{"formula": "monoclinic Na₂In₂GeSe₆", "sg": "Cc", "case": "using the r2SCAN-rVV10 relaxed structure", "lab value": "band gap 2.47 eV (monoclinic)", "xc": "HSE06 with spin-orbit coupling", "calculated electronic band gap [eV]": 2.30}
{"formula": "Zn3P2S8", "sg": "P-4n2", "lab value": "band gap 3.12 eV (optical)", "xc": "optB86b-vdW", "calculated electronic band gap [eV]": 2.25}